r2SCAN predicts that NiCoMn2Se4 (I-4) has a mean atomic volume of 22.5 Å^3/atom.

r2SCAN predicts that FeTa$_2$Si$_2$ (No. 71) has an E$_{form}$ of -0.54 eV per atom.

r2SCAN gives AgCl (No. 156) a mean atomic volume of 23.8 Å^3/atom. Experiment gives AgCl (Fm-3m) a volume of 21.33 Å³/atom (diffraction).

r²SCAN+rVV10 predicts that InCuGeSe$_4$ (No. 82) has a theoretical band-gap energy of 0.96 eV. In the lab, InCuGeSe4 (tetragonal) shows a band gap of 1.26 eV.

r2SCAN predicts that PdRb$_3$F$_5$ (No. 127) has an E$_{form}$ of -2.48 eV per atom.

r²SCAN+rVV10 predicts that Sr$_2$NI (No. 166) has a theoretical band-gap energy of 2.20 eV.

r²SCAN+U gives FeK$_2$F$_7$ (No. 139) a mean atomic volume of 15.0 Å^3/atom.

r²SCAN+rVV10 predicts that Zr$_2$MgN (No. 194) has a volumetric mass density of 5.09 g/cc, an energy above the convex hull of competing phases of 65 meV/atom, a cohesive energy per atom of 5.65 eV per atom and an electronic density of states at the Fermi level N(E$_F$) of 0.47 per eV per atom.

PBE gives Si$_2$O$_3$F$_2$ (No. 199) a mean atomic volume of 22.9 Å^3/atom.

r²SCAN+U gives scheelite-type CaMoO4 (I41/a) a mean atomic volume of 12.9 Å^3/atom. In the lab, it shows a volume of 12.99 Å³/atom (298 K, diffraction).

PBEsol predicts that tavorite-type Fe(SO4)(OH) (C2/c) has a largest local moment of 3.67 μB, a μ$_{0M}$ of 0.00 T and a FM stabilisation energy against the most favourable competing order of -182 meV per magnetic atom. In the lab, Fe(SO4)(OH) (Pnma) shows an ordered moment of 4.55 μB (for Fe, 4.2 K, neutron powder diffraction).

r2SCAN gives K2B11C (P4mm) a theoretical band-gap energy of 0.00 eV.

r²SCAN+rVV10 predicts that HfBBi (No. 194) (spin polarisation off) has a mean atomic volume of 18.6 Å^3/atom.

PBEsol gives SnMo6S8 (R-3) a net magnetization of 0.00 μB per atom.

HSE06 predicts that Ca4LaSbTe4 (I4/m) has a theoretical smallest direct band-gap energy E$_g$,dir of 1.38 eV.

HSE06 gives RuGaO$_4$ (No. 14) an E$_{form}$ of -1.30 eV per atom.

PBE gives EuB$_6$ (No. 221) a shear modulus of 105 GPa and a Young's modulus of 257 GPa.

r²SCAN+rVV10 predicts that Fe3(HPO4)2(OH)5·H2O (P1) has a net magnetization of 0.18 μB per atom.

r2SCAN gives RbH2PO4 (P2/m) a volumetric mass density of 3.82 g/cc, an energy above the convex hull of competing phases of 582 meV/atom and a cohesive energy per atom of 3.90 eV per atom. In experiments on RbH2PO4 (tetragonal, I-42d), the density is 2.8 g/cm³ (single crystal, 298 K).

r2SCAN gives MnCoSb (P4/nmm) a volumetric mass density of 7.79 g/cc, an energy above the convex hull of competing phases of 17 meV/atom, a cohesive energy per atom of 3.67 eV per atom and an electronic density of states at the Fermi level N(E$_F$) of 0.35 per eV per atom.

HSE06 gives Li$_4$GeO$_4$ (No. 63) a theoretical smallest direct band-gap energy E$_g$,dir of 6.19 eV.

r²SCAN+rVV10 predicts that MnP$_2$O$_6$ (No. 5) has a largest local moment of 4.04 μB, a μ$_{0M}$ of 0.00 T and a FM stabilisation energy against the most favourable competing order of -1 meV per magnetic atom.

r2SCAN predicts that Ni$_{12}$Fe$_5$La$_2$ (No. 155) has an E$_{form}$ of -0.14 eV per atom.

r2SCAN gives cubic BaZrO3 (Pm-3m) a volumetric mass density of 6.18 g/cc, an energy above the convex hull of competing phases of -52 meV/atom and a cohesive energy per atom of 6.85 eV per atom. In the lab, it shows a density of 6.26 g/cm³ (pycnometry).